PBEsol gives Ra2SeF2 (space group I4/mmm, no. 139) a VRH shear modulus G of 18.99 GPa, a VRH Young's modulus of 49.81 GPa, a C11 of 82.81 GPa, a C12 of 19.29 GPa and a C13 of 28.11 GPa.
PET-MAD-S 1.6 (machine-learned potential) predicts that In4GaN3As2 (space group R3m, no. 160) has a VRH shear modulus G of 29.26 GPa, a VRH Young's modulus of 79.07 GPa, a C11 of 119.3 GPa, a C12 of 66.01 GPa, a C13 of 64.13 GPa and a C33 of 182.3 GPa.
MACE-MPA-0 (machine-learned potential) predicts that SrMgS4 (space group I222, no. 23) has a VRH shear modulus G of 17.65 GPa, a VRH Young's modulus of 47.13 GPa, a ν_VRH of 0.335, a speed of sound (longitudinal, polycrystalline) of 4.931 km/s, an isotropic aggregate V_S of 2.456 km/s and a Debye temperature (elastic) of 289.7 K.
MACE-MPA-0 (machine-learned potential) predicts that ZnHfS3 (space group R-3c, no. 167) has a VRH shear modulus G of 32.57 GPa, a VRH Young's modulus of 86.60 GPa, a C11 of 150.7 GPa, a C12 of 79.99 GPa, a C13 of 57.67 GPa and a C33 of 98.36 GPa.
PET-OMat-S (machine-learned potential) predicts that PtIr2Cu (space group P4/mmm) has a VRH shear modulus G of 107.5 GPa, a VRH Young's modulus of 281.2 GPa, a C11 of 402.3 GPa, a C12 of 171.6 GPa, a C13 of 198.1 GPa and a C33 of 279.7 GPa.
SevenNet-l3i5 (machine-learned potential) gives CdNi2Ga (space group P4/mmm, no. 123) a VRH shear modulus G of 34.75 GPa, a VRH Young's modulus of 95.88 GPa, a C11 of 166.9 GPa, a C12 of 115.8 GPa, a C13 of 115.7 GPa and a C33 of 165.8 GPa.
PBEsol gives Ba2CaF6 (space group Immm, no. 71) a VRH shear modulus G of 24.54 GPa, a VRH Young's modulus of 65.66 GPa, a ν_VRH of 0.338, a speed of sound (longitudinal, polycrystalline) of 4.663 km/s and an isotropic aggregate V_S of 2.308 km/s.
PET-OMAD-S (machine-learned potential) predicts that GeSn3O8 (space group C2/m, no. 12) has a VRH shear modulus G of 99.21 GPa, a VRH Young's modulus of 253.9 GPa, a ν_VRH of 0.280, a speed of sound (longitudinal, polycrystalline) of 6.944 km/s, an isotropic aggregate V_S of 3.839 km/s and a Debye temperature (elastic) of 565.1 K.
PET-OMAD-S+D3(BJ) (machine-learned potential) predicts that CsRb2Au3Bi2 (space group R-3m, no. 166) has a VRH shear modulus G of 11.45 GPa, a VRH Young's modulus of 30.12 GPa, a C11 of 38.54 GPa, a C12 of 20.17 GPa, a C13 of 18.64 GPa and a C33 of 54.20 GPa.
PET-OMat-S (machine-learned potential) predicts that MoNb2AlC2 (space group P3m1, no. 156) has a VRH shear modulus G of 113.3 GPa, a VRH Young's modulus of 284.7 GPa, a C11 of 336.2 GPa, a C12 of 105.6 GPa, a C13 of 140.5 GPa and a C33 of 308.7 GPa.
PET-OMAD-S (machine-learned potential) predicts that loellingite FeAs2 (at 8 GPa) has a VRH shear modulus G of 77.34 GPa, a VRH Young's modulus of 203.0 GPa, a ν_VRH of 0.312, a speed of sound (longitudinal, polycrystalline) of 5.913 km/s, an isotropic aggregate V_S of 3.088 km/s and a Debye temperature (elastic) of 426.4 K. When FeAs2 (Pnnm) at ambient pressure is measured, the Debye temperature is 510 K (single crystal, calorimetric, specific heat).
PET-MAD-S 1.6+D3(BJ) (machine-learned potential) predicts that Ba2LaAuO6 (space group Fm-3m) has a VRH shear modulus G of 47.83 GPa, a VRH Young's modulus of 126.5 GPa, a C11 of 261.1 GPa, a C12 of 47.32 GPa, a C44 of 26.00 GPa and a ν_VRH of 0.322.